{"formula": "alpha-N4Si3", "measured": "thermal conductivity 59 W/(m K) (300 K)", "xc": "DFT-r2SCAN", "κph,a (300 K, r2SCAN BTE) [W/m·K]": 139.78, "lattice thermal cond. κ_latt ∥ b (T = 300 K, r2SCAN, Boltzmann eq.) [W/m·K]": 139.78, "lattice thermal conductivity along [001] at 300 K obtained by solving the BTE with r2SCAN force constants [W/m·K]": 183.27, "r2SCAN BTE mean free path Λ50 at 50% thermal conductivity accumulation at 300 K [nm]": 666.0, "isotopically pure average lattice thermal conductivity at 300 K (r2SCAN, BTE) [W/m·K]": 158.26, "four-phonon (4ph) share of scattering among the phonons responsible for heat transport at 300 K from the Peierls–Boltzmann equation in r2SCAN [%]": 1.4}
{"formula": "Ca3(PO4)2", "sg": "R-3m", "measured": "volume 11.42 Å³/atom (diffraction)", "xc": "DFT-r2SCAN", "volume [Å^3/atom]": 11}
{"formula": "S3SrV", "sg": "Cmc2_1, No. 36", "xc": "DFT-r2SCAN", "volume [Å^3/atom]": 23}
{"formula": "Ag3P7Sn", "sg": "P2_1/m, No. 11", "measured": "thermal conductivity 1.5 W/(m K) (polycrystal, 295 K, less the electrons' part, lattice part of the measured thermal conductivity)", "xc": "Boltzmann equation in the hybrid HSE06", "relative coherence contribution to the lattice thermal conductivity at 300 K (BTE, HSE06) [%]": 3.91, "lattice thermal conductivity anisotropy κ_max/κ_min at 300 K (HSE06)": 1.23, "HSE06 lattice thermal conductivity along the least conductive direction at 300 K [W/m·K]": 2.49, "mean relative phonon linewidth at 300 K (HSE06) [%]": 1.5, "direction-averaged lattice thermal conductivity κ_lat at 300 K from the HSE06 phonon BTE [W/m·K]": 2.71}
{"formula": "TlSe-type InSe2Tl", "xc": "r2SCAN+rVV10", "E_f [eV/atom]": -0.7}
{"formula": "PbCl2-type S2Th", "sg": "Pnma, No. 62", "case": "(010) surface", "xc": "r2SCAN+rVV10", "surface energy γ [J m-2]": 0.9}
{"formula": "FeSn2", "sg": "I4/mcm", "xc": "DFT-r2SCAN", "D_calc [g/cm³]": 8.45, "decomposition energy ΔEd (compound minus competing phases) [meV atom⁻¹]": 124, "atomisation energy per atom [eV/atom]": 3.60, "N(EF) [per eV per atom]": 0.18}
{"formula": "O6Rb2TeTi", "sg": "Fm-3m, No. 225", "xc": "DFT-r2SCAN", "E_f [eV/atom]": -2.0}